First-principles data

| crystal | space group | system | measured | method | result |
|---|---|---|---|---|---|
| Ag2BaCdF2Te2 | P4mm, No. 99 | - | - | DFT (LDA) | mean atomic volume 21.1 Å3/atom |
| cesium manganese oxide Cs3MnO4 | I-42m, No. 121 | lattice fixed to that of Cs3ReO4 | - | hybrid DFT (HSE06) | average nearest-neighbor distance ⟨d_NN⟩ 2.209 Å; average nearest-neighbor distance at the 4-coordinate Mn site 1.690 Å |
| SeTe2 | R3m, No. 160 | at 0.5 GPa | - | M06-SX | computed lowest direct bandgap 1.174 eV |
| antiperovskite Ba3OSn | Pm-3m, No. 221 | - | volume 32.34 Å³/atom (diffraction) | DFT (r2SCAN) | mean atomic volume 32.7 Å3/atom |